DFT results

MS2 gives wurtzite gallium nitride an isotropic shear modulus of 107 GPa, an isotropic modulus of elasticity E of 270 GPa, an isotropic Poisson's ratio of 0.266, a C11 of 349 GPa, a C12 of 132 GPa and a C13 of 97.1 GPa. Measurements on it find a shear modulus of 121 GPa (wurtzite, single crystal, indentation), a Young's modulus of 295 GPa (nanoindentation), a Poisson's ratio of 0.183 (298 K), a C11 of 390 GPa (298 K), a C12 of 145 GPa (298 K) and a C13 of 106 GPa (wurtzite, single crystal, bulk).

revPBE gives wurtzite aluminum nitride (space group P63mc, #186) (remark: without LO-TO splitting) a maximum zone-center phonon frequency (no LO-TO splitting) of 697 cm-1. In the lab, AlN (F-43m) shows a highest zone-centre phonon of 646 cm⁻¹ (film, infrared spectroscopic ellipsometry).

r2SCAN predicts that EuMg2Sb2 (space group P-3m1, #164) has a ΔE_f of -0.92 eV atom⁻¹.

r2SCAN with independent particles and HSE06's gap predicts that magnesium silicide (space group Fm-3m, #225) (on the r2SCAN structure) has an electronic dielectric constant of 13.2. Measurements on Mg2Si (Fm-3m) find an electronic permittivity of 13.3 (300 K, quoted from Madelung's handbook).

BEEF-vdW predicts that B2 nitinol has a C33 of 172 GPa, a C44 of 48.2 GPa and a C66 of 48.2 GPa. When TiNi (Pm-3m) is measured, the C44 is 40 GPa (B2).

r2SCAN+D3 gives parascandolaite (potassium magnesium fluoride) a bulk elastic modulus of 81 GPa. In experiments on KMgF3 (Pm-3m), the bulk modulus is 71.2 GPa (cubic perovskite, high-pressure synchrotron powder x-ray diffraction).

r2SCAN+rVV10, corrected for spin-orbit coupling gives vacancy-ordered double perovskite Rb2TeBr6 (space group Fm-3m) a ΔE_f of -1.18 eV atom⁻¹.

r2SCAN0 gives TlAgSe2 (space group P-31m) (remark: it relaxed far from the starting structure) an atomic volume of 33.2 Å³ per atom. In the lab, it shows a volume of 28.01 Å³/atom (diffraction).

PBE0 predicts that K3SmAs2S8 (space group C2/c, #15) (remark: 4f levels left out) has a calculated electronic band gap of 3.64 eV. When K3SmAs2S8 (C2/c) is measured, the band gap is 2.2 eV (UV/vis/NIR spectroscopy).

revPBE gives hexagonal diiron phosphide a ΔE_f of -0.43 eV atom⁻¹. As measured, it has a formation enthalpy of -39 kcal/mol (298 K).

revPBE predicts that LaCuOTe (space group P4/nmm) has an atomic volume of 21.2 Å³ per atom.

r2SCAN, Reuss's bound at 300 K gives GdAl2 (space group Fd-3m, #227) a bulk elastic modulus of 78 GPa. When GdAl2 (Fd-3m) is measured, the bulk modulus is 78 GPa.

LC-ωPBE predicts that YVO4 (space group I41/amd) (on the r2SCAN structure) has a calculated minimum direct energy gap of 9.96 eV. As measured, it has a band gap of 3.8 eV.

PBEsol predicts that cubic Laves phase ZrV2 has a ΔE_f of 0.04 eV atom⁻¹.

vdW-DF3-opt2 gives KZn4(BO3)3 (space group P2/c, #13) a calculated electronic band gap of 2.79 eV.

vdW-DF3-opt2 gives CsCl-type YAg an atomic volume of 23.4 Å³ per atom. As measured, it has a volume of 23.52 Å³/atom (diffraction).

PBE0 gives PtHg2 (space group P4/mmm) a unit-cell parameter a of 4.755 Å and a lattice parameter c of 2.960 Å. Experiment gives PtHg2 (P4/mmm) a = 4.68, c = 2.91 Å.

revPBE predicts that orthorhombic germanium selenide (remark: it relaxed far from the starting structure) has an electronic dielectric constant of 6.91.

vdW-DF-cx predicts that C15 ScIr2 (space group Fd-3m, #227) has a ΔE_f of -0.73 eV atom⁻¹. In the lab, it shows a formation enthalpy of -199 kJ/mol (by direct synthesis calorimetry).

vdW-DF2 predicts that FeB-type thorium monosilicide has an atomic volume of 26.6 Å³ per atom. In experiments on ThSi (Pnma), the volume is 24.08 Å³/atom (diffraction).

PBE predicts that m-lanthanum vanadate (remark: the highest polar mode's) has a zone-center TO phonon frequency of 851 cm-1.

vdW-DF3-opt2 gives chromium hexacarbonyl (space group Pnma, #62) an atomic volume of 14.6 Å³ per atom. Experiment gives it a volume of 15.90 Å³/atom (diffraction).

BEEF-vdW predicts that beta-potassium sulfate has a calculated minimum direct energy gap of 5.34 eV.

r2SCAN predicts that V5Ge3 (space group I4/mcm, #140) has an atomic volume of 13.8 Å³ per atom. Experiment gives V5Ge3 (P63/mcm) a volume of 14.23 Å³/atom (diffraction).